DFT results

With MS-PBEl, we obtain for C54 TiGe2 [Fddd] (+1% biaxial strain in the (100) plane) a mean atomic volume of 16.1 Å³/atom. When unstrained TiGe2 (Fddd) is measured, the volume is 15.97 Å³/atom (diffraction).
With PET-OMat-S (machine-learned potential), we obtain for BeO [Pm-3n] (at 5 GPa) (remark: without LO-TO splitting) a top zone-centre optical mode of 1038 cm^-1. When BeO (bromellite, P63mc) at ambient pressure is measured, the highest zone-centre phonon is 1097 cm⁻¹ (Raman).
With PBEsol+SOC, we obtain for monoclinic ordered SnS0.4Te0.6 [Cm] (remark: doubtful: the gap is so narrow that the bands may be crossed or inverted) a computed Eg (direct) of 0.111 eV.
With DFT (PBEsol), we obtain for Hg2Zn3SSe4 [R3m] (+3.6% biaxial strain in the (11-20) plane) a strain energy per atom of 19.54 meV/atom and a mean in-plane stress (negative in compression) of 3.551 GPa.
Calculations on monoclinic ordered Cd0.25Zn0.75Se0.5S0.25Te0.25 [Cm] with Stillinger-Weber (force field) yield a wavenumber of the lowest-lying optical phonon at the Brillouin zone centre (negative if imaginary) of 97.90 cm^-1.
With DFT (PBEsol), we obtain for Nb4CN [I-4m2] an incompressibility of 214 GPa.
With r2SCAN meta-GGA, we obtain for monoclinic CsC2O2 [C2/m] (-2.4% [010] uniaxial strain) a longest Cs–neighbour distance in the first coordination sphere of 3.185 angstrom and an average strain perpendicular to the loading direction of 1.113 %.
Calculations on orthorhombic MgMn2Se2Te [Imm2] with r2SCAN+rVV10 (remark: not the ground state) yield a mean atomic volume of 27.7 Å³/atom.